Calculated properties

## orthorhombic C4Si3W [No. 42]
MACE-MPA-0 (machine-learned potential) results
mean atomic volume: 11.4 Å³/atom

## In5ScN6 [Pmm2]
HSE06 results
mean atomic volume: 15.3 Å³/atom

## orthorhombic ordered Cs0.5Rb0.5Na2As0.25P0.75 [No. 42]
SevenNet-0 (machine-learned potential) results
remark: doubtful: it relaxed to a cell whose proportions differ from the given one's by over 8%
mean atomic volume: 32.7 Å³/atom

## La2Pd4P3 [I-4m2]
PBEsol results
mean atomic volume: 18.3 Å³/atom

## tetragonal Ir2ScTiV [No. 119]
r2SCAN results
mean atomic volume: 17.8 Å³/atom

## cubic AlAuScZn [No. 216]
PBEsol results
mean atomic volume: 16.6 Å³/atom

## orthorhombic ordered Mg0.75Cd0.25S0.75Se0.25 [No. 47]
HSE06 results
mean atomic volume: 18.9 Å³/atom

## MgHgGePbP4 [I-4]
MS1 results
mean atomic volume: 24.5 Å³/atom

## tetragonal As4W5 [No. 87]
r2SCAN results
mean atomic volume: 16.9 Å³/atom

## tetragonal Ag3CuPt6W2 [No. 107]
r2SCAN results
mean atomic volume: 15.5 Å³/atom

## hexagonal SbSc2Te [No. 194]
PET-OMat-S (machine-learned potential) results
mean atomic volume: 25.7 Å³/atom

## triclinic Cd2MgSeTe2 [No. 1]
PBEsol results
mean atomic volume: 31.7 Å³/atom

## rhombohedral Al2As3Ga3N2 [No. 160]
r2SCAN results
mean atomic volume: 17.7 Å³/atom

## trigonal AuCuNi2Sn4 [No. 164]
r2SCAN results
mean atomic volume: 18.6 Å³/atom

## orthorhombic AgAl2Co [No. 67]
MACE-MPA-0 (machine-learned potential) results
mean atomic volume: 14.1 Å³/atom

## rhombohedral lead zirconate [No. 161]
LDA results
mean atomic volume: 13.7 Å³/atom
experiment: PbZrO3 (Pbam): volume = 14.27 Å³/atom (100 K, diffraction)

## triclinic As2OS2 [No. 1]
r2SCAN+rVV10 results
mean atomic volume: 20.6 Å³/atom

## rhombohedral C3Lu2N6 [No. 155]
HSE06 results
mean atomic volume: 15.4 Å³/atom
experiment: volume = 15.16 Å³/atom (293 K, diffraction)

## Sc4CSe3 [Cmmm]
HSE06 results
mean atomic volume: 18.3 Å³/atom

## trigonal Cl6MoNa2 [No. 162]
PBEsol results
mean atomic volume: 23.9 Å³/atom

## tetragonal ClCs2N3 [No. 127]
PBEsol results
mean atomic volume: 25.2 Å³/atom

## orthorhombic O8RuSr4Ti [No. 65]
SevenNet-l3i5 (machine-learned potential) results
mean atomic volume: 14.0 Å³/atom

## Pd7Cu2 [C2/m]
r2SCAN results
mean atomic volume: 14.2 Å³/atom

## rhombohedral CoCu4 [No. 166]
PBEsol results
mean atomic volume: 11.1 Å³/atom

## CaNiSi2 [Cmcm]
SevenNet-l3i5 (machine-learned potential) results
mean atomic volume: 17.0 Å³/atom

## hexagonal scandium monoselenide [No. 194]
PET-MAD-S 1.6 (machine-learned potential) results
mean atomic volume: 20.7 Å³/atom
experiment: ScSe (Fm-3m): volume = 20.09 Å³/atom (diffraction)

## Hf4Pt4ZnCd3 [P-1]
PBEsol results
mean atomic volume: 17.9 Å³/atom

## monoclinic AsB4BiPSb [No. 6]
r2SCAN results
mean atomic volume: 15.9 Å³/atom

## orthorhombic CdGaPt2 [No. 69]
rev-vdW-DF2 results
mean atomic volume: 16.1 Å³/atom

## hexagonal perovskite Ba5Nb4O15
r2SCAN results
mean atomic volume: 14.4 Å³/atom
experiment: volume = 14.28 Å³/atom (298 K, diffraction)

## monoclinic O8P2SnZn [No. 12]
MACE-MPA-0 (machine-learned potential) results
mean atomic volume: 12.5 Å³/atom

## orthorhombic InSY3 [No. 63]
PBEsol results
mean atomic volume: 25.4 Å³/atom